First-principles data

Experiment gives unstrained S2ScTl (P63/mmc) a band gap of 1.51 eV (optical). S₂ScTl [P6₃/mmc] (+1% (0001) biaxial strain) was studied in GW (G0W0@PBEsol), where its calculated E_g equals 1.43 eV. As₄In₅P [R3m] was studied in PET-MAD-S 1.6 (machine-learned potential), where its average volume per atom equals 27.9 A^3/atom. Within PBEsol, Cd₃S₂Se [I-4m2] is found to have a cell length a of 4.189 Å, a lattice parameter c of 17.73 Å, a crystallographic density D_x of 5.127 g/cm^3 and a mean nearest-neighbor separation of 2.549 Å. A sheet of S₂Sn was studied in PBEsol0, where its VBM depth below vacuum equals 7.74 eV. When HgS (P3221) is measured, the volume is 23.55 Å³/atom (diffraction). Within PBEsol, cinnabar (HgS) is found to have an average volume per atom of 23.2 A^3/atom. Within PET-OMat-S (machine-learned potential), MgPbS₂ [P4/mmm] is found to have a formation enthalpy of -0.81 eV/atom. CHfSnTa [P3m1] was studied in PBEsol, where its average volume per atom equals 19.0 A^3/atom. Within Tersoff (force field), Ge₅Si [Imm2] (-0.75% (001) biaxial strain) is found to have a strain energy per atom of 1.215 meV atom⁻¹ and an average in-plane stress (tensile positive) of -1.181 GPa. Within LDA, ReSTe [P-6m2] (remark: doubtful: it includes the strain energy of another functional's geometry) is found to have a formation enthalpy of -0.05 eV/atom. Within PET-MAD-S 1.6 (machine-learned potential), Nb2AlC MAX phase [P63/mmc] (at 6 GPa) is found to have an average volume per atom of 14.1 A^3/atom. β-Cu2HgI4 [I-42m] was studied in PBEsol, where its isotropic shear modulus μ (Hill approximation) equals 9.64 GPa, its VRH Young's modulus equals 25.11 GPa, its elastic tensor component C11 equals 32.01 GPa, its elastic tensor component C12 equals 21.42 GPa and its elastic tensor component C13 equals 15.56 GPa. As measured, Al3Zr (D023 tetragonal (tI16), I4/mmm) has a formation enthalpy of -206.4 kJ/mol (298 K, solution calorimetry in liquid Al). Within PBEsol, D022 Al₃Zr [I4/mmm] (remark: doubtful: it includes the strain energy of another functional's geometry) is found to have a formation enthalpy of -0.48 eV/atom. GaIn₃ [Cmmm] (2 GPa) was studied in PBE, where its calculated E_g equals 0.00 eV. GaInO₆Sc₂ [P-6m2] (6 GPa) was studied in PBE, where its calculated E_g equals 2.69 eV. Within LAK, Si₄TiW₂Zr [Pmm2] (16 GPa) is found to have a density of states N(E) averaged over approximately E_F ± 0.2 eV of 0.308 states/eV per atom. Within GW (G0W0@PBE), Sc2ZnSnO6 [P-6m2] is found to have a calculated direct gap E_g,dir of 2.004 eV. Within rVV10, 1T-Te₂Ti is found to have a frequency of the lowest Γ-point optical mode (negative values denote imaginary frequencies) of 94.87 1/cm. Experimentally, Sn (I41/amd) has a volume of 27.06 Å³/atom (298 K, diffraction). Within PBE, β-Sn [I41/amd] is found to have an average volume per atom of 28.5 A^3/atom. Within rigid-ion Morse (force field), Ca2TiSnO6 [I4/m] is found to have an average volume per atom of 11.9 A^3/atom. Within PBEsol, Hg₂SeTe [P3m1] (remark: doubtful) is found to have an elastic tensor component C44 of 11.17 GPa, a Poisson's ratio (Voigt–Reuss–Hill average) of 0.373, a polycrystalline longitudinal sound velocity of 2.800 km/s, a v_t (polycrystal) of 1.261 km/s and a θ_D from elastic constants of 133.6 K. CoCuNi₂ [P-6m2] (with the lattice vectors of RuNi₂Cu) was studied in PBE (remark: doubtful), where its magnetization M equals 0.70 Bohr magnetons per atom. InAlO3 [R3m] was studied in PBE, where its K_0 equals 182 GPa. hexagonal NiTe (-0.5% (0001) biaxial strain) was studied in PBE, where its density of states N(E) averaged over approximately E_F ± 0.2 eV equals 0.596 states/eV per atom. CHfN₃Zr₃ [P3m1] was studied in SCAN, where its density of states N(E) averaged over approximately E_F ± 0.2 eV equals 0.254 states/eV per atom.